Computed values

## ZnMg$_2$O$_3$ [P$\bar{3}$m1], F substitutional on O (F$_{O}$) (next to 3 Mg and 3 Zn), in-plane biaxial strain of +3%, (0001) orientation (pseudocubic {111}), 1-in-12 substitution
SevenNet-0 (machine-learned potential) results
substitution energy: 1.08 eV

## FeSb2 [Pnnm], (010) surface, 16.1 Å film
DFT (PBE) results
remark: doubtful
density of states within about 0.2 eV of the Fermi level: 0.617 states/eV per atom

## Ge$_2$PBr, neutral vacant Ge site (Va$_{Ge}$) (5-fold site) in a sheet, +2% in-plane biaxial strain, 32-atom supercell
DFT (PBEsol) results
computed widest gap near the Fermi level: 0.695 eV
computed gap between filled and empty levels: 0.094 eV

## vacancy-ordered double perovskite cesium hexachlorotellurate
hybrid DFT (HSE06) results
computed widest gap near the Fermi level: 3.664 eV
computed gap between filled and empty levels: 3.664 eV
measured: optical gap = 2.51 eV (powder, optical absorption edge)

## ZnMgSiGeO$_6$ [R3]
HSE06@PBE results
computed band gap: 5.21 eV

## MoTiN$_2$ [P$\bar{3}$m1], Hf substitutional on Ti (Hf$_{Ti}$), 1-in-9 replacement
DFT (LDA) results
density of states within about 0.4 eV of the Fermi level: 0.340 states/eV per atom

## Al$_6$Co [C2/m]
DFT (PBE) results
density of states within about 0.2 eV of the Fermi level: 0.436 states/eV per atom

## AlGa$_2$As$_2$Sb [Pmn2$_1$]
PET-OMAD-S (machine-learned potential) results
remark: without LO-TO splitting
highest zone-center phonon frequency: 353 cm⁻¹

## V2CP MAX phase [P63/mmc], (11-20) surface, 4.6 Å film
PET-OMat-S (machine-learned potential) results
surface energy: 2.36 J/m²

## Sc3CoC4 [Immm], (100) surface, 3.4 Å film
DFT (r2SCAN) results
mean distance to the nearest neighbour: 1.773 Å
distance between the film's outermost nuclei: 3.517 Å
shortest distance between two atoms: 1.381 Å

## GaInSSe [R3m]
PBE+D3(BJ) results
hole mass (harmonic mean over directions): 0.230 m_e
shear modulus (Hill average): 18.67 GPa
Young's modulus (Hill average): 46.71 GPa
elastic constant C11: 84.38 GPa
elastic constant C12: 24.89 GPa

## SnZrS$_2$Se$_2$ [Cm], free-standing 2D crystal, thickness 1 layer
rev-vdW-DF2 results
remark: doubtful
work function: 6.21 eV